NiIr2 [#71], neutral Ir monovacancy (VIr) / r2SCAN / M_tot(with vacancy) − M_tot(pristine) 0.00 μ_B
BiAsS3 [#19] / r²SCAN+rVV10 / magnetic moment 0.0 Bohr magnetons per atom
Nb5Si2As [I4/mcm] / r2SCAN / volumetric mass density 7.62 g/cm³ / energy above the lowest-energy combination of other phases 3 meV per atom / cohesive energy of the solid 6.26 eV/atom / DOS at the Fermi level 0.50 per eV per atom
Ga2MoO6 [#136] / r2SCAN / incompressibility 220 GPa
PbCuF4 [#140] / PBEsol / volumetric mass density 6.57 g/cm³
Ti2Rh3Cu [#164] / r2SCAN / volumetric mass density 9.31 g/cm³ / energy above the lowest-energy combination of other phases -18 meV per atom / cohesive energy of the solid 5.66 eV/atom / DOS at the Fermi level 0.23 per eV per atom
tausonite (strontium titanate) / an optimally tuned hybrid (PBE-based, with a spin-orbit correction) / calculated difference between the minimum direct gap and the fundamental gap with the optimally tuned hybrid functional 0.34 eV
Nb18VGa11 [#5] / PBEsol / cell volume per atom 16 A^3/atom
Ca3TeO6 [P21/c] / a hybrid's calculation of manganese's light (HSE06 ΔSCF on r²SCAN+U's structure, scaled to measurement) / emission energy Eem of Mn²⁺ 2.201 eV
CaSnSe2 [#166], neutral Se monovacancy (VSe) / r2SCAN / M_tot(with vacancy) − M_tot(pristine) 0.00 μ_B
ordered AgTe0.5Se1.5 [#9], (10-1) surface / r²SCAN+rVV10 / surface energy per unit area 0.5 J m-2
Cu2SnSeS2 [Cmc21] / r2SCAN / cell volume per atom 21 A^3/atom